First-principles data

Formula	Space group	Case	expt.	Theory	Remark	Result
cubic intermetallic HfPd₃	Pm-3m, #221	-	HfPd3 (P63/mmc): volume = 15.57 Å³/atom (diffraction)	PBEsol	-	mean atomic volume 15.5 A^3/atom
tetragonal scandium gallium aluminum nitride (Sc₂GaAlN₄)	P4mm, #99	-	-	HLE17	-	computed direct gap Eg,dir 0.772 eV
trigonal Al₃PAs₂	P3m1, #156	at p = 6 GPa	-	HSE06	-	computed direct gap Eg,dir 3.300 eV
rhombohedral Li₂RbPBr₆	R-3, #148	-	-	PBEsol	-	computed direct gap Eg,dir 2.928 eV
cubic lithium palladium hydride (LiPd₂H)	Fd-3m, #227	-	-	r2SCAN	-	calculated density 6.057 g/cm3; average nearest-neighbor distance 2.089 Å; unit-cell edge length a 7.853 Å; average of the 20 shortest interatomic distances from the Li site 3.313 Å
rhombohedral intermetallic V₃Mo₃Au₂	R32, #155	-	-	PET-OMat-S (machine-learned potential)	without LO-TO splitting	highest Γ-point phonon frequency 248 cm-1
hexagonal yttrium cadmium aluminum germanide (Y₃CdAl₃Ge₂)	P-62m, #189	-	-	PBEsol	-	elastic stiffness constant C33 143.6 GPa; elastic stiffness constant C44 59.12 GPa; Poisson's ratio (Voigt–Reuss–Hill average) 0.282; longitudinal sound velocity vl (polycrystalline) 5.040 km s⁻¹; transverse elastic wave velocity in the polycrystal 2.776 km s⁻¹; θD from elastic constants 337.2 K
tetragonal intermetallic LaAgBi₂	P4/nmm, #129	-	-	N12	doubtful: it relaxed to a cell whose proportions differ from the given one's by over 8%	mean atomic volume 27.4 A^3/atom